Computed values

[DFT-PBE] Tl2ZnTiS4 (C2/m) (remark: doubtful): effective mass of electrons = 0.59 m_e
[PET-OMat-S (machine-learned potential)] B2 GdAg: V/N = 25.0 Å3/atom [measured: volume = 24.37 Å³/atom (diffraction)]
[DFT-PBEsol] C2 W1 Zr1 (P-6m2, #187), -1% biaxial strain in the (0001) plane: lattice parameter along the a axis = 3.004 angstrom, c-axis lattice parameter = 5.802 angstrom, mass density = 10.95 g/cm^3, mean nearest-neighbour distance = 2.221 angstrom, minimum distance from Zr to its nearest neighbors = 2.348 angstrom, longest Zr–neighbour distance in the first coordination sphere = 2.348 angstrom
[GFN1-xTB (tight binding)] As3 In6 N1 P2 (P31m, #157): incompressibility = 59 GPa
[DFT-PBEsol] VHf (Pm-3m) (remark: not the ground state): mass density = 10.99 g/cm^3, mean nearest-neighbour distance = 2.823 angstrom, lattice parameter along the a axis = 3.260 angstrom, average of the 8 shortest interatomic distances from the Hf site = 2.823 angstrom
[DFT (LDA)] Fe3 Ge8 Mn1 (C222, #21), -1% uniaxial strain along [010]: longest Ge–neighbour distance in the first coordination sphere = 3.081 angstrom, strain averaged over the two transverse directions = 0.233 %
[DFT-PBEsol] Cu1 Zn1 (P4mm, #99), on the lattice of MgCu: mean nearest-neighbour distance = 2.613 angstrom, mean first-shell distance at the Zn site = 2.859 angstrom
[PBE+U] Br2 Fe1 Ga1 O2, free-standing 2D crystal: highest spin magnetic moment among all atomic sites = 4.088 μB
[DFT-PBEsol] Ge3C (P-4m2): C33 = 183.3 GPa, C44 = 84.56 GPa, empirically estimated Vickers hardness = 9.928 GPa, polycrystalline longitudinal sound velocity = 5.777 km s⁻¹, polycrystalline transverse sound velocity = 3.405 km s⁻¹, ΘD (elastic) = 438.3 K
[DFT (LDA)] PbSnO2 (P4mm), +3.6% biaxial strain in the (001) plane: E_strain = 20.51 meV/atom, average in-plane normal stress (+ tensile, − compressive) = 5.048 GPa
[DFT (LDA)] N2 Ti1 Zr1 (P-6m2, #187), +0.75% biaxial strain in the (0001) plane: density of states N(E) averaged over approximately EF ± 0.2 eV = 0.255 states/eV per atom, E_strain = 2.200 meV/atom, average in-plane normal stress (+ tensile, − compressive) = 4.787 GPa
[DFT-PBEsol] B20 MnGe, on the lattice of RuGe (remark: doubtful): density of states N(E) averaged over approximately EF ± 0.2 eV = 0.461 states/eV per atom, near-EF spin polarization = -32.10 %
[GLLB-SC] Ga5 In1 N6 (Cm, #8), +3% uniaxial strain along [100]: directional harmonic mean hole mass ⟨1/mh*⟩⁻¹ = 0.480 m_e
[DFT-PBEsol] Al1 H1 N2 V1 (P-6m2, #187), -1% biaxial strain in the (0001) plane: lattice parameter along the a axis = 2.879 angstrom, c-axis lattice parameter = 6.013 angstrom, mass density = 4.114 g/cm^3, mean nearest-neighbour distance = 1.813 angstrom, minimum distance from V to its nearest neighbors = 2.019 angstrom, longest V–neighbour distance in the first coordination sphere = 2.019 angstrom
[DFT-PBE] Cu1 Ni1 Rh1 (P3m1, #156), on the lattice of CoNiCu: calculated Eg = 0.00 eV
[HSE06@PBE] fluorite-type SiO2: calculated direct gap Eg,dir = 3.628 eV [measured: SiO2 (P42/mnm): optical gap = 8.75 eV (single crystal, 290 K, optical absorption threshold)]
[PBE+D3(BJ)] Cd2 Se1 Te1 (P-4m2, #115): V/N = 31.3 Å3/atom
[PET-MAD-S 1.6 (machine-learned potential)] B2 Ga1 N4 Sc1 (Amm2, #38), -0.5% uniaxial strain along [010]: V/N = 9.0 Å3/atom
[MACE-MPA-0 (machine-learned potential)] RuNiSi2 (P21): VRH shear modulus G = 85.29 GPa, E_Hill = 223.9 GPa, Poisson's ratio (Hill) = 0.313, polycrystalline longitudinal sound velocity = 6.517 km s⁻¹, polycrystalline transverse sound velocity = 3.403 km s⁻¹, ΘD (elastic) = 492.8 K
[Stillinger-Weber (force field)] Cd8 S1 Se4 Te3 (P3m1, #156): V/N = 29.5 Å3/atom
[DFT-PBE] Fe8 Mo3 Ti1 (P3m1, #156) (remark: doubtful: it includes the strain energy of another functional's geometry): formation energy = 0.01 eV atom⁻¹
[DFT (LDA)] Se1 Sn2 Te1 (R-3m, #166), +1.5% uniaxial strain along [1-100]: V/N = 28.1 Å3/atom
[MS2] InGaS2, sheet, on the lattice of InGaSe2 (remark: doubtful): EA = 4.82 eV
[DFT-PBEsol] fluorite HfO2: V/N = 10.5 Å3/atom [measured: volume = 11.15 Å³/atom (diffraction)]
[DFT (r2SCAN)] Ge1 Hf1 Rh1 (P-62m, #189): V/N = 16.3 Å3/atom
[DFT (r2SCAN)] Ge1 N4 Si1 Zn2 (P21, #4): effective mass of electrons = 0.27 m_e
[DFT-PBEsol] B32 LiCd: lowest zone-center optical phonon frequency (negative if imaginary) = 119.6 cm^-1
[DFT (r2SCAN)] Al2 As1 Ga1 Sb2 (Imm2, #44): lowest zone-center optical phonon frequency (negative if imaginary) = 69.72 cm^-1
[DFT (LDA)] In2Ga2NAs3 (R3m) (remark: doubtful: it includes the strain energy of another functional's geometry): formation energy = -0.15 eV atom⁻¹
[DFT-PBEsol] Al1 In2 P2 Sb1 (Imm2, #44), +1% uniaxial strain along [001] (remark: doubtful: the gap is so narrow that the bands may be inverted): directional harmonic mean hole mass ⟨1/mh*⟩⁻¹ = 0.087 m_e
[DFT (LDA)] Ge1 Sc4 Te7 (P-3m1, #164) (remark: doubtful: it includes the strain energy of another functional's geometry): formation energy = -0.98 eV atom⁻¹
[HSE06@PBE] Cd4 S2 Se1 Te1 (Cm, #8), +1.5% uniaxial strain along [010]: calculated direct gap Eg,dir = 1.293 eV